DFT results

BeSnB2O5 (space group P21/c) (temperature: 300) was studied in Boltzmann equation in r²SCAN, where its Tr(κ_L)/3 at 300 K from DFT (r2SCAN) and the Boltzmann transport equation equals 3.89 W/mK, its smallest principal value of the lattice thermal conductivity tensor at 300 K calculated with the r²SCAN functional equals 2.72 W/mK, its r2SCAN anisotropy ratio (max/min) of the lattice thermal conductivity κ_L at 300 K equals 2.3, its r2SCAN average phonon linewidth-to-frequency ratio at 300 K equals 1.7 % and its proportion of κ_L due to wave-like phonon tunnelling at 300 K (Boltzmann equation, r2SCAN) equals 11 %.

Within r²SCAN, AgBr (space group P63/mmc) is found to have a cell volume per atom of 24.4 Å^3/atom. In the lab, AgBr (Fm-3m) shows a volume of 24.07 Å³/atom (diffraction).

Co3 P5 Si1 (space group Pmn2_1, #31) was studied in r²SCAN, where its E_form equals -0.43 eV per atom.

Within r²SCAN+rVV10, Li4Zn5Si3 (space group P3m1) is found to have a computed band gap of 0.00 eV.